Simulation summary

formula & symmetry & case & theory & remark & result & measured \\
\hline
ZrTeS₄ & P2/m & - & r2SCAN+rVV10 & - & volume 24 A^3/atom & - \\
ZnAu₂Ni & P4/mmm & neutral Nᵢ, relative to the pure elements, supercell of 32 atoms & optB86b-vdW & doubtful: it includes the strain energy of another functional's geometry & defect formation energy 1.9 eV & - \\
PtRu & P4/nmm & neutral Vac(Pt), 36-atom supercell & GGA-PBEsol & - & density of states within about 0.4 eV of the Fermi energy 0.975 states/eV per atom & - \\
Sc2TaNbGe2 & P-4m2 & - & PBEsol+DMFT & - & largest lasting magnetic moment of any d shell in the paramagnetic regime 0.109 μ_B; max. instantaneous d moment 1.705 μ_B; quasiparticle mass enhancement 1/Z 1.018 & - \\
ZnCd₅Se₅Te & Pmm2 & - & HISS & - & computed maximum gap around the Fermi energy 1.683 eV; computed highest occupied to lowest unoccupied eigenvalue gap 1.683 eV & - \\
ZnLaAsN (112̄0) surface & P6₃mc & 6.0 Å thick layer & LDA & doubtful: it includes the strain energy of another functional's geometry & γ_surf 0.9 J/m² & - \\
Y3AlS & R-3m & - & AM05 & - & density of states within about 0.4 eV of the Fermi energy 0.577 states/eV per atom & - \\
CaPdNiP2 & I-4m2 & (100) surface, 6.0 Å film & r²SCAN & - & mean nearest-neighbour distance 2.411 Å; z_max − z_min of the slab's atomic positions 4.335 Å; minimum atomic pair distance r_min 2.220 Å & - \\
Zr3FeCu & C2/m & (100) surface, 11.8 Å film & r²SCAN & - & density of states within about 0.2 eV of the Fermi energy 0.884 states/eV per atom & - \\
Ca2SnS3O & Pmc21 & - & MACE-MPA-0 (machine-learned potential) & - & formation energy per atom -1.5 eV per atom & - \\
Al₄Cu₂Fe (0001) surface & R3̄m & 13.2 Å thick layer & r²SCAN & - & WF 4.4 eV & - \\
Hf2ZrS2Se4 & P-3m1 & Nb substituting for Zr, 1 in 4 & HSE06+D3(BJ) & - & computed maximum gap around the Fermi energy 0.282 eV; computed highest occupied to lowest unoccupied eigenvalue gap 0.000 eV & - \\
MnSrTeO₆ & P312 & - & r2SCAN+rVV10 & - & electron effective mass m* 1.07 m_e & - \\
Ga₂NAs (112̄0) surface & R3m & 5.4 Å thick layer & r2SCAN+rVV10 & doubtful: it includes the strain energy of another functional's geometry & γ_surf 0.7 J/m² & - \\
Fe3CoPd2Ni6 & Pm & - & r²SCAN & - & density of states within about 0.4 eV of the Fermi energy 0.564 states/eV per atom; spin polarization near the Fermi level -50.23 %; max. atomic spin moment ms 3.285 μ_B & - \\
Al₅Ni₄Ti & P4/mmm & - & PET-OMat-S (machine-learned potential) & - & isotropic shear modulus μ (Hill approximation) 75.03 GPa; VRH-averaged elastic modulus E 191.9 GPa; second-order elastic constant C11 201.7 GPa; second-order elastic constant C12 106.3 GPa; second-order elastic constant C13 122.8 GPa; second-order elastic constant C33 193.7 GPa & - \\
Zn₅Pd (101̄0) surface & P6̄2m & 12.2 Å thick layer & HSE06 & - & density of states within about 0.2 eV of the Fermi energy 0.182 states/eV per atom & - \\
ScCuSe2 & P2/m & - & GGA-PBEsol & - & formation energy per atom -1.1 eV per atom & - \\
Li₂TeO₄ & P4₁22 & - & SCAN & - & volume 11 A^3/atom & volume 10.82 Å³/atom (diffraction) \\
Ga₃FeSc₄ & P4/mmm & - & r²SCAN & - & a-axis lattice constant 3.235 Å; c 13.51 Å; mass density 5.224 g/cm³; mean nearest-neighbour distance 2.821 Å; minimum atomic pair distance r_min 2.713 Å & - \\
Hf2TaS2Se4 & P3m1 & neutral S vacancy (next to 3 Ta), 36-atom cell & HSE06+D3(BJ) & - & density of states within about 0.4 eV of the Fermi energy 0.116 states/eV per atom & - \\
Y6UO12 & R-3 & S substituting for O (4-fold site), 1 in 24 & SCAN0 & - & computed maximum gap around the Fermi energy 3.684 eV; computed highest occupied to lowest unoccupied eigenvalue gap 3.684 eV & - \\
InNiBi & F-43m & Pt substituting for Ni, 1 in 8 & TM & doubtful: it includes the strain energy of another functional's geometry & ΔE_sub -0.6 eV & - \\
K₃GeSe₃ & C2/m & neutral Vac(Ge), 28-atom supercell & r²SCAN & - & computed maximum gap around the Fermi energy 1.216 eV; computed highest occupied to lowest unoccupied eigenvalue gap 1.216 eV & - \\
Pd₅NiSi₃ & Amm2 & - & r²SCAN & - & density of states within about 0.4 eV of the Fermi energy 0.236 states/eV per atom & - \\
VTl₂AgCl₆ & - & thin film exposing the (101̄0) face, ca. 12 Å thick, in the ordered crystal's own setting, outermost Cl sites occupied by F & HSE06 & - & max. atomic spin moment ms 1.545 μ_B & - \\
Ga₄Au₃La₂Mg & P4̄m2 & neutral Vac(Ga) (site 3 of 3), relative to the pure elements, supercell of 30 atoms & GGA-PBEsol & - & defect formation energy 1.4 eV & - \\
Nb₂TaN₃ & Imm2 & O(N) (site 4 of 4), 1-in-12 replacement & MACE-MPA-0 (machine-learned potential) & - & ΔE_sub -0.5 eV & - \\
MgB₇ & C2/m & Cl(B) (site 1 of 5), 1-in-56 replacement & LDA & doubtful: it includes the strain energy of another functional's geometry & ΔE_sub 6.9 eV & - \\
RhTeBr & C2/m & 2D slab, number of layers: 1 & HSE06+D3 & - & cleavage energy Ecl 0.2 J/m² & - \\
Pt₂HfO₆ (101̄0) surface & P3̄1m & 13.5 Å thick layer & vdW-DF3-opt2 & - & WF 6.0 eV & - \\
Na₂H₄AlO₄Cl & P4/nmm & N(O), 1-in-16 replacement & GGA-PBEsol & - & a-axis lattice constant 7.555 Å; c 4.993 Å; mean dopant–nearest-neighbour distance 1.041 Å; ΔV_atom/V_atom 0.843 % & - \\